First-principles data

According to r2SCAN, Cu3 Nb3 O11 Ti1 in R$\bar{3}$c has a theoretical VBM–CBM gap of 0.9 eV.
At the r2SCAN level, an isolated Cu impurity in C3 Mg2 N7 Sc2 Zr6 in Cmmm shows a solution energy of Cu relative to its pure element of 3.21 eV, a dissolution energy of copper at saturation of 3.35 eV, a lattice volume change per dissolved copper atom of 10.7 Å3 and an enthalpy of solution at saturation relative to that from the pure element of 0.14 eV.
At the r2SCAN level, Al1 Nb3 Sb3 Si2 in Pmmn shows a theoretical VBM–CBM gap of 0.0 eV.
At the r2SCAN+rVV10 level, Al9 In1 Mg5 Te20 in I$\bar{4}$ shows a volume per atom of 33 Å³/atom.
At the r2SCAN level, the neutral V$_{Al}$ defect in Al8 C7 Hf1 in R$\bar{3}$m shows a M$_{tot}$(with vacancy) − M$_{tot}$(pristine) of 1.19 μB.
At the HSE06 level, Ba1 Ca1 Ga2 O7 Zn2 in Pc shows a theoretical VBM–CBM gap of 3.6 eV.
At the HSE06 level, strontium nitride chloride in R$\bar{3}$m shows a theoretical minimum vertical gap between the valence and conduction bands of 2.92 eV and a theoretical band gap with SOC of 2.90 eV.
At the HSE06, as a correction to r2SCAN+rVV10 level, a (001)-oriented Ba7 Mn1 Mo7 Na1 O32 surface in P$\bar{4}$ (remark: from the mean of two faces 0.4 eV apart) shows a HSE06 ionization potential of 8.11 eV and an electron affinity χ of the lowest-energy surface calculated with HSE06 of 5.54 eV.
At the G0W0 with spin-orbit coupling level, Bi1 In1 O6 Te1 in P312 shows a theoretical VBM–CBM gap of 3.3 eV.
At the r2SCAN+rVV10 level, the (001) surface of CuGaCOCl4 in P-1 shows an ionization potential (IP) of 6.8 eV.
At the r2SCANh level, orthorhombic LaInO3 in Pnma shows a theoretical minimum vertical gap between the valence and conduction bands of 4.33 eV, a theoretical band gap with SOC of 4.33 eV, a calculated density of 7.17 g/cc and a decomposition energy (negative if stable) of -36 meV/atom.
At the r2SCAN+rVV10 level, Ru3 Sn2 Sr1 Zr1 in P4/nmm shows a G of 47 GPa and an elastic modulus of 122 GPa.
At the r2SCAN level, Ba1 In1 Pd1 Pt1 Tl1 in P4/nmm shows a volume per atom of 25 Å³/atom.
According to HSE06, as a correction to r2SCAN+U, a (010)-oriented Hf1 La2 Ni1 O6 surface in P2$_1$/c (against: GaAs) (remark: about 1.1 eV less on a face of like energy) has a HSE06 ionization potential of 6.52 eV and a HSE06 electron affinity of 1.00 eV.
At the r2SCAN level, C2 Ge2 V3 in R$\bar{3}$m shows a magnetic moment per atom of 0.0 μ_B/atom.
According to r2SCAN, Na$_3$Ga$_3$Te$_2$O$_{12}$ garnet has a magnetic moment per atom of 0.0 μ_B/atom.
According to r2SCAN, the (20-21) surface of PaNi5 in P6/mmm has a vacuum work function of 4.2 eV.
At the learned potential, on a structure that it relaxed and DFT didn't level, a (001)-oriented Mn3 O8 V3 surface in P$\bar{1}$ shows a ΔE_O* (MLFF energy and relaxation, not DFT-relaxed) of 0.11 eV, a ML-potential ΔE$_{ads}$(CO) on the ML-relaxed, not DFT-relaxed, structure of -0.77 eV and a MLIP adsorption energy of O relative to that of CO (MLIP-relaxed structure, no DFT relaxation) of 0.88 eV.
According to r2SCAN, O13 Ru4 Tl4 in Pmma has a magnetic moment per atom of 0.0 μ_B/atom.
At the HSE06 level, Dy15SbO24 in R3 (remark: 4f levels left out) shows a theoretical VBM–CBM gap of 3.9 eV.
At the a fit to the RPA's screening (on r2SCAN's bands) level, B1 Cu1 Hg2 S4 in I$\bar{4}$ shows a screening wave vector of 1.29 Å⁻¹.
At the the study of adsorption in HSE06+D4 (starting from r2SCAN's structures) level, the (011) surface of NiCrO4 in Cmcm (slab: large) shows an adsorption energy E$_{ads}$ of OH calculated using HSE06 with the D4 dispersion correction of 1.70 eV.
At the r2SCAN+rVV10, against HSE06's band edges level, interstitial H in Zn3BeTe4 in P3m1 shows a donor ionisation energy (E$_C$ − E$_D$) of 2.17 eV, an acceptor CTL w.r.t. VBM of 0.40 eV, a deepest defect level measured from the nearest band edge of 0.40 eV and an E$_f$(H_i⁺, E$_F$ = E$_{VBM}$) of 1.39 eV.
At the HSE06 level, Ca3 Cu1 Ni4 O15 Sr3 in P1 shows a theoretical minimum vertical gap between the valence and conduction bands of 2.17 eV.
At the r2SCAN+rVV10 level, yttrium oxytungstate in P2$_1$2$_1$2$_1$ shows a volume per atom of 13 Å³/atom. In experiments on it, the volume is 12.98 Å³/atom (diffraction).
According to r2SCAN, Ca1 Ir2 Nb2 in I4/mmm has a volume per atom of 21 Å³/atom.
According to r2SCAN, Ni1 Th1 in Cmcm has an rms Fermi velocity of 4.72 10⁵ m/s, a Drude plasma frequency for E ∥ a of 4.63 eV, a Drude plasma frequency for E ∥ b of 3.89 eV and an ω$_p$,c of 4.00 eV.
According to r2SCAN+U+rVV10, Cu1 Ga2 O12 Si4 in C2 has a calculated density of 3.81 g/cc and a decomposition energy (negative if stable) of 38 meV/atom.
According to r2SCAN, a (10$\bar{1}$1)-oriented tungsten diboride surface in P$\bar{6}$m2 (slab: large) has a r2SCAN E$_{ad}$(H$_2$O) of -1.00 eV, a r2SCAN E$_{ad}$(NH$_3$) of -1.46 eV and an E$_{ads}$(H$_2$O) − E$_{ads}$(NH$_3$) (r2SCAN) of 0.46 eV.
At the r2SCAN+rVV10 level, Hg1 Mg1 Te4 Zn2 in I$\bar{4}$2m shows a theoretical VBM–CBM gap of 1.5 eV.
At the r2SCAN level, the neutral V$_{Y}$ defect in Ni1 Rh1 Si2 Y2 in Pmc2$_1$ shows a M$_{tot}$(with vacancy) − M$_{tot}$(pristine) of 0.00 μB.
At the r2SCAN+rVV10 level, a (100)-oriented Cd3 K2 Te4 surface in Pnma (remark: may be polar) shows a specific surface energy of 0.5 J m⁻².